Simulation summary

Measurements on MoC (P-6m2) find a density of 8.774 g/cm³ (WC type, 298 K, theoretical, from lattice constants) and a = 2.9, c = 2.81 Å (simple hexagonal). Within GGA-PBE, gamma-MoC (space group P-6m2) is found to have a mass density of 8.605 g/cm3, a mean nearest-neighbor separation of 2.199 angstrom, a unit cell dimension a of 2.917 angstrom, a c-axis length of 2.827 angstrom and an avg. NN distance at the C site (6 neighbors) of 2.199 angstrom.

Experiment gives GaAs (F-43m) a volume of 22.59 Å³/atom (diffraction). Within PET-OMAD-S (machine-learned potential), NaCl-type GaAs is found to have an atomic volume of 18.7 Å^3/atom.